{"formula": "RbAgC₂", "sg": "#131", "xc": "DFT-r2SCAN", "C33 [GPa]": 13.14, "C44 [GPa]": 2.37, "Poisson's ratio (Voigt–Reuss–Hill average)": 0.299}
{"formula": "Pd6NiAg", "sg": "P4/mmm", "case": "+1% uniaxial strain along [001]", "xc": "vdW-DF2", "computed energy gap [eV]": 0.00}
{"formula": "SiH₃BrClF", "sg": "#62", "xc": "r²SCAN+D3(BJ)", "remark": "doubtful", "reciprocal of the direction-averaged inverse hole effective mass [m_e]": 3.591}
{"formula": "Sr₂CdAsSb", "sg": "#36", "xc": "DFT-HSE06", "computed energy gap [eV]": 1.05}
{"formula": "Ca₂Pb₃O₈", "sg": "#12", "xc": "WC", "electron effective mass m* [m_e]": 0.34}
{"formula": "In2Al2STe3", "sg": "P3m1", "case": "+1% biaxial strain in the (0001) plane", "xc": "rev-vdW-DF2", "electron effective mass m* [m_e]": 0.10}
{"formula": "MnCoTiSi₂", "sg": "#119", "xc": "MACE-MPA-0 (machine-learned potential)", "K_0 [GPa]": 168}
{"formula": "TaNbWMo", "sg": "F-43m", "case": "+1.5% uniaxial strain along [001]", "xc": "HISS", "volume [Å^3/atom]": 16.6}
{"formula": "NaInP", "sg": "#2", "xc": "TPSSh", "computed energy gap [eV]": 0.73}
{"formula": "matlockite-type BaFCl", "experiment": "volume = 23.56 Å³/atom (diffraction)", "xc": "DFT (LDA)", "volume [Å^3/atom]": 21.7}
{"formula": "Mg₃NbO₄", "sg": "#65", "xc": "DFT-r2SCAN", "remark": "doubtful: a missing or small moment may come from starting with too little spin, or none", "computed energy gap [eV]": 0.00}
{"formula": "Mo₂C", "sg": "#140", "experiment": "Mo2C (hexagonal, P63/mmc): formation enthalpy = -11 kcal/mol, or -0.159 eV/atom", "xc": "DFT-PBEsol", "E_form [eV/atom]": 0.13}
{"formula": "YAuTe₂", "sg": "#166", "xc": "PET-MAD-S 1.6 (machine-learned potential)", "volume [Å^3/atom]": 28.1}
{"formula": "InGaSSe", "case": "2D sheet", "xc": "DFT-r2SCAN", "unit-cell parameter a [Å]": 3.830, "b [Å]": 10.46, "average nearest-neighbour interatomic distance [Å]": 2.427, "thickness excluding van der Waals radii [Å]": 3.136, "shortest Ga–X distance (X in the first shell) [Å]": 2.351, "longest Ga bond length in the first coordination shell [Å]": 2.609}
{"formula": "Li₄IrO₄", "sg": "#87", "xc": "HISS", "remark": "not the ground state; doubtful", "electron effective mass m* [m_e]": 3.69}
{"formula": "Cd₂NiO₃", "sg": "#164", "case": "↑↑↓↓ spin order", "xc": "DFT-PBEsol", "net spin moment [μB/atom]": 0.00}